Calculated properties

With r2SCAN+SOC, we obtain for ZnAuCuSiSe4 (I-4, No. 82) an effective mass of electrons of 0.09 m_0.
Calculations on Ga3Zn2La (P6/mmm, No. 191) with HSE06 (remark: without LO-TO splitting) yield a highest Γ-point phonon frequency of 218 cm-1.
Calculations on BaCa (R-3m) with PBEsol yield an in-plane ρλ product of 20.75 10⁻¹⁶ Ω m² and an out-of-plane (c-axis) ρλ product of 25.69 10⁻¹⁶ Ω m².
With MACE-MPA-0 (machine-learned potential), we obtain for Heusler AlCo2Nb (biaxially strained by -0.8% in the (001) plane) a volume of 12.9 A^3/atom.
Calculations on Al2CaTe4 (I422, No. 97) with BEEF-vdW yield a calculated energy band gap of 1.44 eV.
Calculations on ZrTiTa2Si2 (I4mm) with HSEsol yield a volume of 17.0 A^3/atom.
With LDA, we obtain for ordered PdSnSe0.5S2.5 (Cm, No. 8) (remark: doubtful: it includes the strain energy of another functional's geometry) a ΔE_mix vs. C2/m PdSnSe3 and C2/m PdSnS3 of 1.070 meV per atom.
With r2SCAN, we obtain for LuInN2 (I41/amd) a crystal density of 10.04 g/cm^3, an average nearest-neighbor distance of 2.320 Å, a lattice parameter a of 4.756 Å, a lattice parameter c of 9.290 Å and an avg. NN distance at the Lu site (6 neighbors) of 2.361 Å.
With PBEsol+DMFT, we obtain for PtCo3N (Pm-3m, No. 221) (biaxially strained by +2% in the (001) plane) a largest screened d-shell local moment in the paramagnetic phase of 0.995 μB, a maximum equal-time d-shell moment of 1.682 μB and a mass enhancement factor of 2.604.
With HSE06, we obtain for SrZn3Ag2 (P6/mmm) (on the lattice of SrAu3Ag2) a density of states within about 0.2 eV of the Fermi energy of 0.406 states/eV per atom.
Calculations on Ru3Hf2Zr (P4/mmm, No. 123) (using the ZrTi2Ru3 cell parameters) with OFR2 yield a density of states within about 0.2 eV of the Fermi energy of 0.235 states/eV per atom.
With LDA, we obtain for WCsBr6 (R-3m, No. 166) (biaxially strained by +1.5% in the (0001) plane) a density of states within about 0.2 eV of the Fermi energy of 1.048 states/eV per atom, an E_strain of 2.625 meV per atom and an average in-plane normal stress (+ tensile, − compressive) of 0.822 GPa.
With r2SCAN50, we obtain for FeKI4 (P-4, No. 81) a maximum local spin moment of 4.115 μB.
Calculations on Al2ZrSi (I4/mmm, No. 139) with MS1 yield a density of states within about 0.2 eV of the Fermi energy of 0.404 states/eV per atom and a ⟨vF⟩ of 5.351 10⁵ m/s.
With PBEsol, we obtain for PtY2Te (R-3m, No. 166) a bulk modulus of 73 GPa.
With ωB97X, we obtain for 4H-SiC (uniaxial [11-20] strain of +2.4%) a calculated direct gap Eg,dir of 9.520 eV. Measurements on unstrained SiC (cubic, F-43m) find a smallest direct gap of 6.0 eV (300 K).
With PBEsol, we obtain for Sn2InAgBa (Imm2, No. 44) a ρ(300 K) of 29.7 μΩ cm.
Calculations on Zn2CuNiPd2Ti2 (P-4m2, No. 115) with PBEsol yield a formation enthalpy of -0.42 eV atom⁻¹.
Calculations on Al2SSe2 (Cc, No. 9) (biaxially strained by +2% in the (010) plane) with r2SCAN+D3(BJ) yield a lowest zone-centre optic mode frequency (negative when imaginary) of 72.93 cm-1, a mean high-frequency relative permittivity of 4.995 and a directionally averaged long-wavelength refractive index of 2.235.
Calculations on In3Sc6CdMg2 (C2/m, No. 12) with r2SCAN (remark: doubtful: the cell and its end members may not have kept one structure) yield a ΔE_mix vs. P4/mmm MgSc2In and P4/mmm CdSc2In of 5.466 meV per atom.
Calculations on TaNbCo6Al4 (I4/mmm) with r2SCAN yield a volume of 12.1 A^3/atom.
With PBEsol+DMFT, we obtain for TiSrO3 (P21/m, No. 11) a largest screened d-shell local moment in the paramagnetic phase of 0.022 μB and a maximum equal-time d-shell moment of 1.197 μB.
Calculations on ordered Mg0.25Cd0.25Zn0.5Se (R3m, No. 160) with optB88-vdW (remark: doubtful: it includes the strain energy of another functional's geometry) yield a formation enthalpy of -0.82 eV atom⁻¹.
Calculations on InPd3Ca2 (R-3m, No. 166) with optB88-vdW yield a formation enthalpy of -0.72 eV atom⁻¹.
Calculations on ordered Ga0.75Al0.25As0.25Sb0.75 (Pmm2, No. 25) with SCAN0 yield a calculated direct gap Eg,dir of 1.621 eV.
Calculations on In2Au2MgSr (P-3m1, No. 164) with r2SCAN+SOC yield a volume of 24.1 A^3/atom.
With PET-OMat-S (machine-learned potential), we obtain for GaNiTa (F-43m, No. 216) (biaxially strained by -2% in the (001) plane) a volume of 15.4 A^3/atom.
Calculations on PtTaS3Se (P3m1, No. 156) with RPA@r2SCAN yield a formation enthalpy of -0.74 eV atom⁻¹.
With r2SCAN, we obtain for wurtzite InP (P63mc, No. 186) (biaxially strained by -3% in the (10-10) plane) a lattice parameter c of 6.638 Å, a crystal density of 4.885 g/cm^3, an average nearest-neighbor distance of 2.519 Å, a shortest In–neighbor distance in the first coordination shell of 2.519 Å, a maximum first-shell In–neighbour separation r_max of 2.543 Å and a lattice strain Δd/d0 of the (10-10) planes of 2.309 %. Experiment gives InP (P63mc) a = 4.142, c = 6.801 Å (nanostructure, X-ray diffraction). Experiment gives unstrained InP (cubic -43m, F-43m) a density of 4787 kg/m³.
With r2SCAN+D3(BJ), we obtain for Al2BP2As (I-4m2) a hole effective mass (harmonic mean over directions) of 0.302 m_0.
Calculations on ZnRbK3As2 (R3m, No. 160) with r2SCAN yield a hole effective mass (harmonic mean over directions) of 2.162 m_0.
With PBEsol, we obtain for ordered Ga0.25Al0.125In0.625N (P1, No. 1) a formation enthalpy of -0.30 eV atom⁻¹.